Computed values

Li2BaGeO4 (I-42m)
functional: LDA
average electron effective mass: 0.46 mₑ

Pb4SSe2Te (F222)
functional: r2SCAN
remark: doubtful
average electron effective mass: 0.17 mₑ

AuC$_2$N$_3$ (Cmcm)
functional: LAK
average electron effective mass: 0.30 mₑ

cubic perovskite barium zirconate, -2% biaxial strain in the (110) plane
functional: PBEsol
average electron effective mass: 0.47 mₑ

PS2 (C2/m)
functional: rev-vdW-DF2
average electron effective mass: 0.41 mₑ

Cs2CaZn2S4 (C2/m), +2% uniaxial strain along [010]
functional: HSE06
average electron effective mass: 0.30 mₑ

HfPtS$_3$Te (P3m1), +4.5% uniaxial strain along [0001], other dimensions held
functional: TPSS
average electron effective mass: 0.65 mₑ

Cs$_2$AuBi (Cmcm)
functional: GAM
average electron effective mass: 0.19 mₑ

Al5Sb3Se3 (Pmm2), +2.4% uniaxial strain along [010]
functional: HSE06
average electron effective mass: 0.22 mₑ

Li2AgAsI6 (R-3), at 6 GPa
functional: HSE06
average electron effective mass: 0.37 mₑ

K$_2$HgSiTe$_4$ (I$\bar{4}$2m), +1.5% uniaxial strain along [001]
functional: MVS
average electron effective mass: 0.39 mₑ

Hg$_3$Mg$_5$S$_7$Se (P3m1), +2% biaxial strain in the (0001) plane, other dimensions held
functional: PBEsol
average electron effective mass: 0.12 mₑ

lead sulfide (P6$_3$mc), -1% biaxial strain in the (0001) plane
functional: r2SCAN-L
average electron effective mass: 0.21 mₑ
measured: unstrained PbS (halite, Fm-3m): electron mass = 0.16 m_e (density-of-states)

BaPbHgO$_2$Cl$_2$ (Cm), on the lattice of BaPbHgO2Br2
functional: vdW-DF-C09
average electron effective mass: 0.78 mₑ

PS$_3$F (Pc), +3.6% biaxial strain in the (100) plane, other dimensions held
functional: r2SCAN+D3(BJ)
average electron effective mass: 1.54 mₑ

chlorotrifluoromethane (Cmc2$_1$), at 3 GPa
functional: PBEsol+D3(BJ)
average electron effective mass: 2.13 mₑ

C$_{20}$H$_{14}$S$_2$ (P2$_1$/c), at 2 GPa
functional: rVV10
average electron effective mass: 1.49 mₑ

HfZr$_3$S$_3$Se$_5$ (Cm)
functional: EV93
remark: doubtful
average electron effective mass: 0.59 mₑ

ordered Os$_2$Si$_{1.5}$Ge$_{1.5}$ (C222)
functional: LDA
remark: doubtful
average electron effective mass: 1.73 mₑ

CsCoS$_2$ (R3m), on the lattice of CsIrS2
functional: HSE06
average electron effective mass: 0.58 mₑ

LiCdBr$_3$ (C2/m)
functional: r2SCAN+rVV10
average electron effective mass: 0.38 mₑ

Sn$_2$SiGeO$_8$ (I$\bar{4}$m2)
functional: r2SCAN
average electron effective mass: 0.25 mₑ

LiYbTe$_2$ (Imma)
functional: r2SCAN
average electron effective mass: 0.33 mₑ

InLaGe$_2$O$_7$ (C2/m)
functional: r2SCAN
average electron effective mass: 0.38 mₑ

C$_4$H$_6$N$_4$O$_3$Se$_2$ (P$\bar{1}$), -1.6% biaxial strain in the (100) plane
functional: HISS
average electron effective mass: 2.83 mₑ

La$_3$NbO$_7$ (Pnma), +1.2% biaxial strain in the (100) plane
functional: HISS
remark: doubtful
average electron effective mass: 1.61 mₑ

MgCdSSe (R3m)
functional: HSE06
average electron effective mass: 0.19 mₑ

AlGaNb2O8 (Cm), +0.5% uniaxial strain along [001]
functional: r2SCAN
remark: doubtful
average electron effective mass: 1.45 mₑ

C$_2$F$_6$Hg$_2$O$_6$Se$_2$ (P$\bar{1}$), at 1.5 GPa
functional: r2SCAN+D4
average electron effective mass: 1.03 mₑ

carbon ditelluride (P4$_2$/mnm)
functional: rVV10
average electron effective mass: 0.52 mₑ

zinc telluride (P6$_4$22), at 2 GPa
functional: TASK
average electron effective mass: 0.24 mₑ
measured: ZnTe (F-43m) at ambient pressure: electron mass = 0.13 m_e

Ca$_2$MnN$_3$ (P$\bar{1}$)
functional: r2SCAN
average electron effective mass: 1.44 mₑ